According to HSE06@PBE, orthorhombic ordered Ge1.5Si1.5N4 (space group No. 44) has a calculated lowest direct bandgap of 3.419 eV. According to DFT (PBEsol), trigonal BaAlGeH (space group No. 156) (uniaxial strain ∥ [0001]: -2.25%) (remark: doubtful) has a ⟨ε∞⟩ of 15.90 and a mean long-wavelength refractive index of 3.987. According to DFT (PBEsol), tetragonal Ag2PdSiO4 (space group No. 119) has a formation energy per atom of -0.65 eV/atom. At the DFT (PBEsol) level, cubic Ag3NO4 (space group No. 218) (remark: doubtful) shows an electronic density of states near the Fermi level (within about 0.4 eV) of 0.063 states/eV per atom. At the DFT (LDA) level, Mn3AlC (space group Pm-3m) shows an electronic density of states near the Fermi level (within about 0.2 eV) of 0.770 states/eV per atom, a spin polarization near EF of -42.33 % and a largest on-site spin moment of 1.425 Bohr magnetons. In the lab, Mn3AlC (Pm-3m) shows an ordered moment of 1.25 μB (perovskite type, for Mn). At the DFT (LDA) level, monoclinic CuSbCl4 (space group No. 10) shows an average Cl-site bond length (3 nearest neighbors) of 2.546 angstrom. At the optB88-vdW level, SnSSe (space group P63mc) shows a volume of 24.8 A^3/atom. According to DFT (LDA), cinnabar-type HgTe has a hole effective mass mh* harmonically averaged over directions of 0.777 m_e. As measured, HgTe (zincblende, F-43m) has a hole mass of 0.4 m_e (300 K). At the DFT (PBE) level, CoPdF4 (space group Cmmm) (+0.5% biaxial strain in the (001) plane) shows a total magnetic moment per atom of 0.20 μB/atom. According to DFT (r2SCAN), orthorhombic MnFePd3Ni3 (space group No. 38) has a total magnetic moment per atom of 1.30 μB/atom. According to DFT (PBEsol), trigonal K2AgBr3 (space group No. 164) has a volume of 30.1 A^3/atom. According to GW (G0W0 from PBE), cubic perovskite RbCdF3 has a calculated lowest direct bandgap of 7.859 eV. At the revTPSS level, Sn2BiNbO6 (space group Pmm2) (remark: doubtful) shows a hole effective mass mh* harmonically averaged over directions of 0.864 m_e. According to r²SCAN+D3(BJ), rock salt GdN has an electronic density of states near the Fermi level (within about 0.2 eV) of 0.031 states/eV per atom, a spin polarization near EF of 99.91 % and a largest on-site spin moment of 6.791 Bohr magnetons. Measurements on GdN (Fm-3m) find an ordered moment of 7 μB (film, 79.4 nm, for Gd, SQUID saturation magnetisation). At the DFT (PBEsol) level, B11 TiCu shows a basal-plane ρλ of 9.466 10⁻¹⁶ Ω m² and a ρλ along the c-axis of 13.75 10⁻¹⁶ Ω m². At the PBE+U level, CdV2N2O10 (space group Fdd2) shows a volume of 10.2 A^3/atom.